Calculated properties

| Crystal | Space group | Case | Theory | Remark | Calculated band gap [eV] | measured |
|---|---|---|---|---|---|---|
| Ag2CdGeS4 | I-42m | on the lattice of Ag2CdSnS4 | B1WC | - | 1.41 | unstrained Ag2CdGeS4 (orthorhombic, Pna2_1, Pna21): band gap = 2.32 eV |
| AlGa2N4Sc | I-4 | - | HSE06 | - | 4.23 | - |
| InS3Sb | Cmc21 | - | HISS | - | 1.34 | - |
| CoCd2O3 | Cc | - | r²SCAN | not the ground state | 0.00 | - |
| In2SSe | Pmn21 | - | HSE06 | - | 1.91 | - |
| AsGa2Sb | Pmm2 | - | LAK | - | 0.43 | GaAs0.5Sb0.5 (alloy, F-43m): band gap = 0.81 eV |
| Pd8Te | I4/mmm | +2% uniaxial strain along [001] | HSE06 | - | 0.00 | - |
| AuCa2P | R3m | - | PBEsol | - | 0.26 | - |
| AlGaI6Sn | R3 | +0.5% uniaxial strain along [1-100] | rVV10 | - | 1.91 | - |
| BiC4O6Sb | Cm | - | MN12-SX | - | 3.57 | - |
| AlNbTa | I4mm | - | HSE12s | - | 0.00 | - |
| Al5InP4Sb2 | P3m1 | - | LDA | - | 0.00 | - |
| GaIn3PSb3 | Pm | +4.5% shear strain between [001] and [010] | PBEsol+D3(BJ) | - | 0.00 | - |
| AgPtCu4 | F-43m | - | MS1 | - | 0.00 | - |
| AuCdRhZn3 | I4/mmm | - | vdW-DF-C09 | - | 0.00 | - |
| SnGe | P63mc | +1% uniaxial strain along [0001], other dimensions held | mBEEF | - | 0.00 | - |
| H2IK | Pmmn | - | HSE06+D3 | - | 5.34 | - |
| Hf2WAg | P4/mmm | - | HISS | - | 0.00 | - |
| Ba2CaMgSe6Zn2 | C2/m | - | HSE06 | - | 2.77 | - |
| AuGaMgY | F-43m | +1% uniaxial strain along [110] | HSE06 | - | 0.00 | - |
| AgCuO10Te4 | P-1 | - | rVV10 | doubtful: the gap is so narrow that the bands may be crossed or inverted | 0.02 | - |
| GeIrMgSc | F-43m | - | PBEsol0 | - | 1.52 | - |
| Ba4PbSe4Te | I4/m | on the lattice of Sr4PbTeSe4 | PBEsol | - | 1.19 | - |
| CuPbSeTe | Amm2 | - | HSE06 | - | 0.00 | - |
| CaLaSi2 | Pmc21 | - | r²SCAN+SOC | - | 0.00 | - |
| LaPtSb | F-43m | - | PBEsol | - | 0.28 | - |
| Ag2AlInS2Se2 | C2 | - | HSE06 | - | 1.95 | - |
| fergusonite LaNbO4 | - | - | LDA | - | 3.56 | band gap = 4.35 eV (monoclinic fergusonite, powder, UV-vis diffuse reflectance) |
| InNiSn | Imma | - | PBEsol+DMFT | - | 0.00 | - |
| NSe2 | Im-3 | - | B3LYP | - | 1.02 | - |
| Ba3Br4Cl4Sr | I4mm | - | HSE06 | - | 5.58 | - |
| SSeZr | Pnma | - | GFN1-xTB (tight binding) | doubtful: it relaxed to a cell whose proportions differ from the given one's by over 8% | 0.55 | SSeZr (P-3m1): band gap = 1.46 eV (single crystal, n-type, approximate) |